Simulation summary

monoclinic Al2GaInN4 (Pm), +1.5% [100] uniaxial strain, lateral dimensions fixed
functional: GLLB-SC
computed band gap: 2.81 eV

orthorhombic O3SnSr (Imma), -1.5% (001) biaxial strain
functional: PBE+D3(BJ)
computed band gap: 1.62 eV
experiment: unstrained O3SnSr (Pnma): band gap 3.93 eV

rhombohedral AgC2FeO6 (R-3)
functional: LDA+U
remark: not the ground state
computed band gap: 0.88 eV

wurtzite BeTe, -1.5% (0001) biaxial strain
functional: HSEsol
computed band gap: 2.79 eV
experiment: unstrained BeTe (zinc blende, F-43m): band gap 2.8 eV (300 K, indirect, optical reflection)

cubic MgTa (Pm-3m)
functional: DFT-PBE
computed band gap: 0.00 eV

rock-salt GeSe (Fm-3m)
functional: DFT-HSE06
computed band gap: 0.23 eV
experiment: GeSe (Pnma): band gap 1.08 eV (powder, optical reflectance)

Mo2Se3Te (P3m1)
functional: GW (G0W0 from PBE)
computed band gap: 0.95 eV
experiment: Mo2Se3Te (alloy, P63/mmc): optical gap 1.42 eV (1 layer, photoluminescence peak)

monoclinic CoNiSi2 (P21), uniaxial strain ∥ [100]: -2.4%
functional: DFT-PBE
computed band gap: 0.00 eV

C15 Al2Sc, +1.5% (001) biaxial strain
functional: DFT-r2SCAN
computed band gap: 0.00 eV
experiment: unstrained Al2Sc (C15 (Cu2Mg type), Fd-3m): band gap 0 eV (a metal, no gap)

WMoS2Se2 (P-6m2), at 4 GPa
functional: GW (G0W0 from LDA)
remark: doubtful
computed band gap: 0.88 eV
experiment: WMoS2Se2 (alloy, P63/mmc): optical gap 1.74 eV (nanostructure, UV-Vis absorbance)

rutile TaO2 (P42/mnm), +2.25% shear strain between [001] and [100]
functional: DFT-PBEsol
computed band gap: 0.00 eV
experiment: TaO2 (P42/mnm): band gap 0.3 eV (film, spectroscopic ellipsometry)

tetragonal HfO8TiZr2 (I-42m)
functional: DFT-PBEsol
computed band gap: 3.47 eV